{"formula": "Co2HfSi2", "sg": "I4/mmm", "case": "(100) surface, 5.5 Å film", "xc": "PBEsol", "near-Fermi-level density of states (DOS, window half-width ≈ 0.2 eV) [states/eV per atom]": 0.991}
{"formula": "B19 TiAu", "sg": "Pmma", "case": "(110) surface, 3.6 Å film", "xc": "RPBE", "near-Fermi-level density of states (DOS, window half-width ≈ 0.2 eV) [states/eV per atom]": 1.000, "spin polarization near the Fermi level [%]": 40.50, "maximum local spin moment [μ_B]": 1.018}
{"formula": "Pd1 Si2 Sr1 Zn1", "sg": "I-4m2, no. 119", "case": "(100) slab, 4.3-Å-thick slab", "xc": "LDA", "near-Fermi-level density of states (DOS, window half-width ≈ 0.2 eV) [states/eV per atom]": 0.448}
{"formula": "As1 Nb1 Si1", "sg": "P4/nmm, no. 129", "xc": "PBEsol", "near-Fermi-level density of states (DOS, window half-width ≈ 0.2 eV) [states/eV per atom]": 0.198}
{"formula": "Cu2Sb-type Fe2As", "xc": "PBEsol", "near-Fermi-level density of states (DOS, window half-width ≈ 0.2 eV) [states/eV per atom]": 0.952, "spin polarization near the Fermi level [%]": -71.39, "maximum local spin moment [μ_B]": 2.495, "experiment": "ordered moment 1.28 μB (for Fe, neutron diffraction)"}
{"formula": "AgAl3", "sg": "P-6m2", "case": "(11-20) surface, 10.1 Å film", "xc": "LDA", "near-Fermi-level density of states (DOS, window half-width ≈ 0.2 eV) [states/eV per atom]": 0.440}
{"formula": "N1 Zr1", "case": "(10-10) film, ~8 Å thick, outermost Zr replaced by Hf", "xc": "PBEsol", "near-Fermi-level density of states (DOS, window half-width ≈ 0.2 eV) [states/eV per atom]": 0.387}
{"formula": "rocksalt TiN", "sg": "Fm-3m, no. 225", "xc": "PBEsol", "near-Fermi-level density of states (DOS, window half-width ≈ 0.2 eV) [states/eV per atom]": 0.420, "mean Fermi speed [10⁵ m/s]": 7.113}
{"formula": "Au1 Pt1", "sg": "P-6m2, no. 187", "case": "(11-20) slab, 5.6-Å-thick slab", "xc": "PBE", "near-Fermi-level density of states (DOS, window half-width ≈ 0.2 eV) [states/eV per atom]": 0.856}
{"formula": "Nb1 W2", "sg": "Fmmm, no. 69", "case": "(100) slab, 4.8-Å-thick slab", "xc": "r²SCAN", "near-Fermi-level density of states (DOS, window half-width ≈ 0.2 eV) [states/eV per atom]": 1.271}
{"formula": "ordered W0.5Mo0.5N", "sg": "P6_3/mmc, no. 194", "case": "(11-20) slab, 4.3-Å-thick slab", "xc": "PW91", "near-Fermi-level density of states (DOS, window half-width ≈ 0.2 eV) [states/eV per atom]": 0.524}
{"formula": "2H-TaS2", "case": "sheet, 3L", "xc": "rVV10", "near-Fermi-level density of states (DOS, window half-width ≈ 0.2 eV) [states/eV per atom]": 0.825}
{"formula": "ordered Zr0.5Ti0.5Si", "sg": "Pmc2_1, no. 26", "case": "(010) slab, 5.2-Å-thick slab", "xc": "LDA", "near-Fermi-level density of states (DOS, window half-width ≈ 0.2 eV) [states/eV per atom]": 1.233}
{"formula": "TiNiSi2", "sg": "Pmn21", "case": "(100) surface, 5.7 Å film", "xc": "vdW-DF-cx", "near-Fermi-level density of states (DOS, window half-width ≈ 0.2 eV) [states/eV per atom]": 0.746}
{"formula": "SrTiNi2Sb2", "sg": "R3m", "xc": "PBE", "near-Fermi-level density of states (DOS, window half-width ≈ 0.2 eV) [states/eV per atom]": 0.316}
{"formula": "Fe1 Li1 O2", "sg": "I4_1/amd, no. 141", "xc": "PBEsol", "near-Fermi-level density of states (DOS, window half-width ≈ 0.2 eV) [states/eV per atom]": 0.571, "maximum local spin moment [μ_B]": 2.749, "experiment": "ordered moment 4.5 μB (tetragonal, for Fe, 77 K)"}